Within GGA-PBEsol, monoclinic Cd2 S2 Se3 Te1 Zn4 [C2] (remark: doubtful: the gap is so narrow that the bands may be crossed or inverted) is found to have a calculated band gap of 0.10 eV. the (001) orthorhombic Pb3 Se5 Sn2 surface [Immm] (10.7 Å thick film) was studied in r²SCAN, where its calculated band gap equals 0.17 eV. Within optB88-vdW, monoclinic Au2 Ge3 Sr2 [P21/m] is found to have a mean density of states in a window of roughly ±0.4 eV centred on EF of 0.349 states/eV per atom. orthorhombic Cd1 K1 Rb1 S4 Si1 [I222] was studied in CAM-B3LYP, where its calculated band gap equals 6.91 eV. ZrW2 [P63/mmc] was studied in HSE, where its mean atomic volume equals 18.4 Å3/atom. Experimentally, ZrW2 (Fd-3m) has a volume of 18.40 Å³/atom (diffraction). Within vdW-DF-cx, a Nb-for-W substitution in D019 WCo3 (on 1 of 6 sublattice sites) is found to have a mean density of states in a window of roughly ±0.4 eV centred on EF of 0.893 states/eV per atom, a spin polarization around the Fermi energy of -4.27 %, a total magnetization of the cell of 3.755 μB and a maximum spin magnetic moment on a single atom of 0.257 μB. Within r2SCAN+SOC, a Ga-for-Zn substitution in hexagonal Mg3 Pt3 Zn2 [P63/mcm] (on 1 of 8 sublattice sites) is found to have a mean density of states in a window of roughly ±0.4 eV centred on EF of 0.360 states/eV per atom. HgZn2STe2 [P3m1] was studied in r²SCAN, where its lattice parameter along the a axis equals 4.256 Å and its cell length c equals 10.58 Å. A Sb-for-S substitution (site 2 of 2) in orthorhombic ordered Cd0.5Hg0.5S [Pmc21] (on 1 of 16 sublattice sites) was studied in HSE (remark: doubtful: it includes the strain energy of another functional's geometry), where its substitution energy equals 2.44 eV. the (110) tetragonal Cd1 Sb2 Si1 surface [I-42d] (6.7 Å thick film) was studied in GGA-PBEsol, where its E_vac − E_CBM equals 4.78 eV. A Lu-for-Ba substitution in B8 BaO (on 1 of 18 sublattice sites) was studied in vdW-DF2 (remark: doubtful), where its total magnetization of the cell equals 0.004 μB and its maximum spin magnetic moment on a single atom equals 0.000 μB. Within r²SCAN, a neutral Co interstitial in HgCoC4N4S4 [C2] (28-atom cell) is found to have a calculated largest spacing between adjacent energy levels near the Fermi level of 1.030 eV and a calculated E_gap (HOMO-LUMO) of 1.030 eV. A Mn-for-W substitution (next to 6 Mo and 2 W) in monoclinic Mo7 W5 [C2/m] (on 1 of 15 sublattice sites) was studied in HISS (remark: doubtful), where its total magnetization of the cell equals 3.342 μB. Within PET-MAD-S 1.6 (machine-learned potential), an As-for-Sn substitution in hexagonal Cu10 Sn3 [P63/m] (on 1 of 6 sublattice sites) is found to have a substitution energy of 0.42 eV. Within r2SCAN+D4, a neutral vacant Ga site (site 3 of 5) in monoclinic As1 Ga5 P2 Sb2 [C2] (30-atom simulation cell) is found to have a calculated E_gap (HOMO-LUMO) of 0.000 eV. A nanosheet of monoclinic S1 Se1 Zr1 [P2/m] (number of layers: 1) was studied in vdW-DF3-opt2, where its E_vac − E_CBM equals 5.47 eV. the (001) monoclinic Ge5 Si1 surface [P21/m] (9.7 Å film with H-terminated surfaces) was studied in r2SCAN+SOC, where its surface energy γ relative to the bulk crystal and gas-phase H2 equals 0.204 J m⁻². the (110) tetragonal Hf3 Pd5 surface [P4/mmm] (7.2 Å thick film) was studied in r²SCAN, where its vacuum work function equals 4.20 eV. Within HSEsol, the (100) orthorhombic Cd1 Cs1 F5 K2 surface [Immm] (8.7 Å thick film) (remark: doubtful: it includes the strain energy of another functional's geometry) is found to have a surface energy of 0.28 J m⁻². A Cd-for-In substitution in tetragonal Ge2 In1 Yb2 [P4/mbm] (on 1 of 6 sublattice sites) was studied in GGA-PBEsol, where its substitution energy equals 0.14 eV. Within PBEsol+DMFT, a Nb-for-Hf substitution in full-Heusler HfNi2Sn (on 1 of 8 sublattice sites) is found to have a maximum long-time d-shell magnetic moment in the paramagnetic phase of 0.125 μB and a max. instantaneous d moment of 1.715 μB. Within HSE, the (11-20) rhombohedral Cd1 Hg3 Mg1 S5 surface [R3m] (6.2 Å thick film) is found to have a mean distance to the closest neighbouring atom of 2.458 Å, a film thickness measured between the outermost atomic centers of 4.464 Å and a minimum distance between any two atoms of 2.376 Å. Within r²SCAN, rhombohedral Ba1 H4 Ti1 [R-3m] (remark: doubtful: the cell's symmetry or starting geometry may have kept it from a lower structure) is found to have a mean density of states in a window of roughly ±0.4 eV centred on EF of 0.452 states/eV per atom. A vanadium-for-Ti substitution (site 2 of 2) in rhombohedral C2 Si1 Ti1 [R3m] (on 1 of 8 sublattice sites) was studied in revTPSS, where its calculated largest spacing between adjacent energy levels near the Fermi level equals 0.864 eV and its calculated E_gap (HOMO-LUMO) equals 0.000 eV.